Calculated properties

In the lab, O2Ti (P42/mnm) at ambient pressure shows a volume of 10.40 Å³/atom (diffraction). rutile O₂Ti (No. 136) (at a pressure of 6 GPa) was studied in SCAN, where its volume per atom equals 10.2 Å^3/atom. monoclinic AsGaS₂Se₂ (No. 6) was studied in PBE+D3(BJ), where its volume per atom equals 20.7 Å^3/atom. WMo3SeTe7 (P3m1) (+1.5% biaxial strain in the (0001) plane) was studied in rVV10, where its volume per atom equals 26.4 Å^3/atom. Experimentally, CSi (R3m) at ambient pressure has a volume of 10.35 Å³/atom (diffraction). Within PET-OMat-S (machine-learned potential), 4H-CSi (No. 186) (at a pressure of 6 GPa) is found to have a volume per atom of 10.2 Å^3/atom.